Task: estimate the PBE0@PBE result for Al3 As6 Ga2 In1 (space group Cm) (in the unit cell of InGa₂Al₃P₆).
Answer: calculated smallest direct gap 2.689 eV

Q: What does r²SCAN give for Cu3 Sn1 (space group P6₃/mmc) (+3% strain applied along the [1-100] axis) (remark: doubtful: the k-mesh, or the interpolation on it, may be too coarse)?
A: The lattice constant c is 4.219 Å.

Q: What does LDA give for rock-salt ZnO (space group Fm-3m)?
A: The bulk modulus is 210 GPa.
Experimentally, ZnO (Fm-3m) has a bulk modulus of 194 GPa (powder, 300 K, high-pressure X-ray diffraction).

Q: What does SCAN give for Li3La (space group Fm-3m)?
A: The volume is 26 Å³/atom.

Q: What does GGA-PBEsol give for Ge2 Nb1 Sn1 (space group P-4m2)?
A: The density of states within about 0.2 eV of the Fermi level is 0.762 states/eV per atom and the mean Fermi velocity is 3.527 10⁵ m/s.

Task: estimate the GGA-PBE result for Ta3VO8 (space group Cmmm).
Answer: volume 12 Å³/atom

Q: What does LDA give for Si5 Sn1 (space group Imm2) (remark: without LO-TO splitting)?
A: The highest zone-center phonon is 507 cm-1.

Task: estimate the rigid-ion Morse (force field) result for ordered Ge₀.₅Si₀.₅O₂ (space group P2₁/c) (+0.75% strain applied along the [001] axis).
Answer: energy relative to the unstrained cell 0.539 meV/atom and uniaxial stress, positive in tension 2.673 GPa

Q: What does HSE06 give for S3 Se1 Sn1 Ti1 (space group P3m1)?
A: The calculated smallest direct gap is 0.961 eV.

Q: What does PBE+D3(BJ) give for trigonal Se (space group P3₂21)?
A: The shear modulus (Hill average) is 18.96 GPa, the Young's modulus (Hill average) is 46.26 GPa and the energy relative to the P3121 structure is 0.00 meV/atom.
Experiment gives it a shear modulus of 9 GPa and a Young's modulus of 23.4 GPa (trigonal, isotropic value calculated from elastic data).

Task: estimate the GGA-PBE result for CoAg2Cu (space group Pmm2) (at 6 GPa).
Answer: magnetic moment 0.4 μB/atom

Task: estimate the GGA-PBEsol result for hexagonal Gd₂O₃ (under biaxial strain of +1% in the (0001) plane).
Answer: strain normal to the (0001) plane -1.199 %

Task: estimate the WC result for Al1 O3 Sc1 (space group R3c).
Answer: hole mass (harmonic mean over directions) 1.085 m_e

Q: What does PET-OMAD-S+D3(BJ) (machine-learned potential) give for Ga3AlP2As2 (space group Pm) (-0.8% biaxial strain in the (001) plane)?
A: The volume is 21 Å³/atom.

Q: What does GFN1-xTB (tight binding) give for 3C-SiC (space group F-43m) (+1.2% uniaxial strain along [001])?
A: The energy relative to the unstrained cell is 1.243 meV/atom and the uniaxial stress, positive in tension is 2.956 GPa.

Task: estimate the GGA-PBEsol result for Al2 Ga1 Lu1 O6 (space group Cm) (remark: doubtful).
Answer: hole mass (harmonic mean over directions) 2.414 m_e